NbTaSc₂N₄ (P3m1), external pressure of 7.5 GPa by PBE => volume 10.7 Å³ per atom
B2 ZrRu (Pm-3m), at 8 GPa by PET-OMat-S (machine-learned potential) => volume 16.8 Å³ per atom; vs observed: ZrRu (Pm-3m) at ambient pressure: volume = 17.21 Å³/atom (diffraction)
CaAg2CrF7 (Ima2) by r2SCAN => largest spin moment on one atom 2.870 μB
HfZr3O8 (Pmm2), +1.6% biaxial strain in the (100) plane, other dimensions held by PBE => lowest optical phonon at the zone centre (negative if imaginary) -51.92 cm⁻¹
ScN (P63/mmc), +1.5% biaxial strain in the (0001) plane, other dimensions held by GLLB-SC => electron effective mass 0.46 electron masses
SnGaFe₆ (P6̄m2), external pressure of 7.5 GPa by PBE => magnetic moment 1.62 μB per atom
SnGe (P3m1), -1% (0001) biaxial strain by GFN1-xTB (tight binding) => volume 28.2 Å³ per atom
In₂Ga₂AsSb₃ (Pm), -1% (100) biaxial strain by PET-OMat-S+D3(BJ) (machine-learned potential) => energy relative to the unstrained cell 1.924 meV/atom, mean in-plane stress, positive in tension -1.046 GPa
Zr₂SrCaO₆ (Amm2) by PBE => computed smallest direct gap 3.917 eV
InGaAl2N4 (P3m1), +0.5% uniaxial strain along [1-100] by PBEsol => computed smallest direct gap 1.212 eV
AlCl3 (C2/m) by PBE+D3(BJ) => volume 22.4 Å³ per atom; vs observed: volume = 22.09 Å³/atom (diffraction)
In₂PAs (Ama2) by MACE-MPA-0+D3(BJ) (machine-learned potential) => shear modulus (Hill average) 24.34 GPa, Young's modulus (Hill average) 64.98 GPa, highest zone-centre vibration of the computed cell 325.7 cm⁻¹, energy relative to the I-42d order 6.673 meV/atom
sphalerite ZnTe by LDA => electron effective mass 0.08 electron masses; vs observed: electron mass = 0.13 m_e
CdPb₃Se₄ (C2/m) by PBE => hole mass (harmonic mean over directions) 0.240 m_e
HfZrS4, sheet, +2% biaxial strain in its plane by HSE06 => ionization energy 7.13 eV
Ni₂PdCo₂ (R3̄m), (0001)-plane biaxial strain: +2%, cell clamped out of plane by PBEsol => density of states within about 0.2 eV of the Fermi level 1.314 states/eV per atom, spin polarisation near the Fermi level -74.53 %, largest spin moment on one atom 1.803 μB, energy relative to the unstrained cell 13.98 meV/atom, mean in-plane stress, positive in tension 9.464 GPa
PbCdSSe (P3m1) by r2SCAN => electron effective mass 0.39 electron masses
W (Fm3̄m) by GFN1-xTB (tight binding) (remark: doubtful: the cell is unstable against strain in DFT) => shear modulus (Hill average) 23.58 GPa, Young's modulus (Hill average) 68.84 GPa, elastic constant C11 287.3 GPa, elastic constant C12 285.8 GPa, elastic constant C44 74.97 GPa, Poisson's ratio (Hill average) 0.460; vs observed: W (Im-3m): shear modulus = 161 GPa (polycrystal, 293 K); W (bcc, Im-3m): Young's modulus = 410 GPa, Poisson's ratio = 0.28
Cs2SnCl6 (Fm-3m) by GW (G0W0@PBE) => computed band gap 4.91 eV; vs observed: optical gap = 4.53 eV (powder, diffuse reflectance)
CdAg₂Ni₂Ge (P6̄m2) by PET-OMat-S (machine-learned potential) => volume 15.4 Å³ per atom
Hg₂Pr (P6/mmm) by SCAN (remark: not the ground state; doubtful: it relaxed to a cell whose proportions differ from the given one's by over 8%) => density of states within about 0.2 eV of the Fermi level 1.311 states/eV per atom, mean Fermi velocity 2.243 10⁵ m/s, spin polarisation near the Fermi level 69.21 %, largest spin moment on one atom 2.184 μB
PbHfBa₂O₆ (I4/m) by PBEsol => computed smallest direct gap 2.285 eV
TaNbN2 (P3m1) by WC => density of states within about 0.2 eV of the Fermi level 0.251 states/eV per atom, mean Fermi velocity 3.314 10⁵ m/s
wurtzite HgTe, lattice parameters set to CdTe values by PET-OMat-S (machine-learned potential) => elastic constant C44 10.45 GPa, Poisson's ratio (Hill average) 0.331, longitudinal speed of sound in a polycrystal 2.559 km/s, transverse speed of sound in a polycrystal 1.287 km/s, elastic Debye temperature 129.7 K; vs observed: unstrained HgTe (F-43m): Poisson's ratio = 0.344 (isotropic average of measured elastic constants), longitudinal speed of sound = 2.76 km/s (298 K), Debye temperature = 138 K
GeSi4C5 (R3m) by GFN1-xTB (tight binding) => volume 11.5 Å³ per atom
VAsF (P3m1) by MS2 => density of states within about 0.2 eV of the Fermi level 0.554 states/eV per atom
AlV₄S₈ (F4̄3m) by HSE06 => magnetic moment 0.38 μB per atom
MgH2 (Pnma) by PBEsol => energy relative to the Pbcn structure 50.71 meV/atom
TiSi2C3 (I-4m2), -2% biaxial strain in the (001) plane by r2SCAN => energy relative to the unstrained cell 10.60 meV/atom, mean in-plane stress, positive in tension -7.756 GPa
Cd₄CaSrSb₄ (P3̄m1), +1% (0001) biaxial strain by PBEsol => strain normal to the (0001) plane -0.777 %
Y₄SiO₈ (C2/m), external pressure of 1.5 GPa by PBEsol => volume 13.3 Å³ per atom
AlInSb₂ (R3m), [112̄0]–[0001] shear strain: +6.75% by PBE+D3 (remark: without LO-TO splitting) => highest zone-center phonon 306 cm⁻¹